DFT results

Task: estimate the r2SCAN result for the (112̄3) face of AlB2-type manganese diboride.
Answer: surface formation energy 2.09 J m-2

Task: estimate the the study of doping limits (r2SCAN, against HSE06's band edges) result for SrLu2Se4 (Pnma).
Answer: p-type doping limit relative to the valence band maximum -0.54 eV, n-type dopability limit below the conduction-band minimum (CBM) -0.67 eV and larger of the n-type and p-type doping limits -0.54 eV

Q: What does r2SCAN+U give for RhVO4 (I41md)?
A: The formation energy is -1.76 eV atom⁻¹.

Task: estimate the HSE06 result for ordered Mg₀.₅Cd₀.₅Se (I4̄2d, #122).
Answer: calculated min. direct gap 2.57 eV and calculated band gap with SOC 2.44 eV

Task: estimate the r2SCAN result for HfPt₂ (I4/mmm, #139).
Answer: elastic shear modulus 59 GPa and Young's modulus E 161 GPa

Task: estimate the r2SCAN result for ordered Cd₀.₀₆₂₅Zn₀.₉₃₇₅ (P6̄m2, #187).
Answer: ρ_calc 7.49 g/cm³, energy relative to competing phases 26 meV atom⁻¹, E_coh 1.42 eV atom⁻¹ and density of states at the Fermi level 0.20 per eV per atom

Q: What does r2SCAN+U give for Cu₁₆Gd₇O₃₂Ta (C2, #5)?
A: The volume per atom is 11.0 Å³/atom.

Q: What does r2SCAN+rVV10 give for Cd₃F₆SSn (Pc, #7)?
A: The ρ_calc is 6.01 g/cm³, the energy relative to competing phases is 57 meV atom⁻¹ and the E_coh is 3.57 eV atom⁻¹.

Q: What does r2SCAN give for Ta2N (P-31m)?
A: The volume per atom is 13.3 Å³/atom.

Q: What does r2SCAN+rVV10 give for Sr2ZrTiS6 (P21/c)?
A: The ρ_calc is 3.78 g/cm³, the energy relative to competing phases is 26 meV atom⁻¹ and the E_coh is 5.30 eV atom⁻¹.

Q: What does r2SCAN give for beta-Ge3N4 (P63/m)?
A: The volume per atom is 12.4 Å³/atom.

Task: estimate the r2SCAN result for ordered Zr₀.₅Ti₁.₅C (P3̄m1, #164).
Answer: bulk modulus K 133 GPa

Q: What does r2SCAN give for the (001) face of lead monoxide (P4/nmm, #129)?
A: The ionization potential is 4.40 eV.

Task: estimate the r2SCAN result for Cu₁₃Ge₂ (P1̄, #2).
Answer: bulk modulus K 150 GPa

Task: estimate the r2SCAN result for Ni₉Pt (I4/mmm, #139).
Answer: net magnetic moment μ 0.72 Bohr magnetons per atom

Task: estimate the r2SCAN+rVV10 result for Cs2C14As3 (P-1).
Answer: formation energy -0.11 eV atom⁻¹

Q: What does r2SCAN give for As₂Ni₄Y (P4₂/mnm, #136)?
A: The net magnetic moment μ is 0.00 Bohr magnetons per atom.

Q: What does r2SCAN give for a neutral O vacancy in LiBe2BO4 (I-42m)?
A: The net moment change per monovacancy (ΔM_vac) is 0.00 μ_B.

Q: What does r2SCAN+rVV10 give for Ag₄₂Rb₅ (P3̄, #147)?
A: The elongation of the equilibrium crystal shape is 1, the percentage of total facet area from the dominant form in the equilibrium morphology is 79 % and the weighted surface energy of the Wulff shape is 0.27 J m-2.

Q: What does r2SCAN give for Cs3RbRa4Bi4Te4O24 (P-42m)?
A: The bulk modulus K is 102 GPa.

Task: estimate the r2SCAN result for CaAu (Cmcm).
Answer: formation energy -0.85 eV atom⁻¹

Task: estimate the r2SCAN result for BaCa₃O₁₆Te₄ (P2, #3).
Answer: elastic shear modulus 34 GPa and Young's modulus E 90 GPa

Task: estimate the r2SCAN result for Mo₁₆N₁₀TaW₃ (Imm2, #44).
Answer: formation energy -0.33 eV atom⁻¹

Task: estimate the HSE06+D3 result for Au₃F₄₈IrP₈Sb₄ (P1̄, #2).
Answer: volume per atom 16.2 Å³/atom

Task: estimate the r2SCAN result for Y2Zn3 (Cmcm).
Answer: ρ_calc 5.80 g/cm³, energy relative to competing phases 25 meV atom⁻¹, E_coh 2.93 eV atom⁻¹ and density of states at the Fermi level 0.68 per eV per atom

Task: estimate the r2SCAN result for Sr2RuTaO6 (P21/c).
Answer: net magnetic moment μ 0.10 Bohr magnetons per atom

Q: What does Slack's formula on r2SCAN's elastic constants give for Al₃Hf₉Li₃Ni₃Pd₅PtSn₆ (Cm, #8)?
A: The κ_L (Slack, 300 K) is 4.9 W/mK.

Q: What does r2SCAN give for H₂N₂Sc₃ (R3̄m, #166)?
A: The volume per atom is 10.2 Å³/atom.

Task: estimate the HSE06 result for Mg38GeO40 (Cmmm).
Answer: formation energy -2.75 eV atom⁻¹

Task: estimate the r2SCAN+rVV10 result for 3R-niobium disulphide.
Answer: elastic shear modulus 31 GPa and Young's modulus E 78 GPa

Task: estimate the r2SCAN result for As₂H₇Si₂ (P1̄, #2).
Answer: clamped-ion permittivity ε_∞ computed with the r2SCAN functional 3.40

As measured, Li2MoO4 (R-3) has a volume of 13.49 Å³/atom (150 K, diffraction).
Q: What does r2SCAN+U+rVV10 give for dilithium molybdate (Pnma, #62)?
A: The volume per atom is 11.4 Å³/atom.